crystal & symmetry & functional & mean atomic volume [Å3/atom] & measured \\
\hline
CuMg2V2O8 & P21/c & r²SCAN+U & 11 & - \\
monoclinic In$_5$KS$_8$ & C2/m & r²SCAN+rVV10 & 23 & - \\
Tl3VO4 & Imm2 & DFT-r2SCAN & 20 & - \\
trigonal MgBa$_2$H$_6$ & P-3m1 & DFT-HSE06 & 14 & - \\
tetragonal Be$_3$Co & I4/mmm & DFT-r2SCAN & 8 & - \\
triclinic Hf$_3$CeO$_8$ & P-1 & DFT-r2SCAN & 12 & - \\
orthorhombic Zn$_5$Pd$_6$Mn & Cmmm & DFT-r2SCAN & 14 & - \\
tetragonal Ga$_2$CaLi$_4$ & P4$_2$/mnm & DFT-r2SCAN & 20 & - \\
rhombohedral ordered HgTe$_{0.8}$S$_{0.2}$ & R3m & HSEsol & 32 & - \\
monoclinic Zn$_2$MgTe$_3$ & Cc & DFT-r2SCAN & 30 & - \\
trigonal InSiTe$_3$ & P-31m & r²SCAN+rVV10 & 31 & - \\
ScZr3N4 & R-3m & DFT-r2SCAN & 12 & - \\
orthorhombic InAgS$_2$ & - & DFT-r2SCAN & 25 & volume = 24.22 Å³/atom (diffraction) \\
orthorhombic RhTmO$_3$ & Pnma & r²SCAN+rVV10 & 11 & - \\
monoclinic Ge$_2$WO$_5$ & P2$_1$/c & DFT-r2SCAN & 17 & - \\
monoclinic ordered SnTe$_{0.5}$S$_{0.5}$ & Pm & r²SCAN+rVV10 & 29 & - \\
tetragonal ZnHf$_5$Sb$_2$ & I4/mcm & DFT-r2SCAN & 21 & - \\
cubic GaCu$_3$ & Fm-3m & DFT-r2SCAN & 12 & - \\
orthorhombic Co$_2$Cr & Cmcm & DFT-r2SCAN & 11 & - \\
tetragonal Mo$_7$Nb$_9$ & P4/mmm & DFT-r2SCAN & 17 & - \\
tetragonal VGa$_2$O$_4$ & P4$_1$22 & r²SCAN+U & 10 & - \\
orthorhombic TlAuSb & Pna2$_1$ & DFT-r2SCAN & 27 & - \\
cubic KEuIrH6 & F-43m, No. 216 & DFT-r2SCAN & 13 & - \\
BaNb8O14 & Pbam & DFT-r2SCAN & 12 & - \\
YGaS3 & Cmc21 & r²SCAN+rVV10 & 24 & - \\
rhombohedral NaInC$_2$O$_6$ & R-3 & DFT-r2SCAN & 11 & - \\
Hf4ZrC4 & C2/m & DFT-r2SCAN & 14 & - \\
tetragonal ordered Mg$_{0.2}$Hg$_{0.8}$Te & I-4m2 & DFT-r2SCAN & 35 & - \\
orthorhombic Lu$_2$SrO$_4$ & Pnma & DFT-r2SCAN & 14 & - \\
tetragonal Ti$_2$CN & P4/mmm & DFT-r2SCAN & 10 & - \\
C15 Al$_2$Y & - & DFT-r2SCAN & 20 & - \\
hexagonal CuLaSi & P6$_3$/mmc & r²SCAN+rVV10 & 21 & volume = 21.41 Å³/atom (diffraction) \\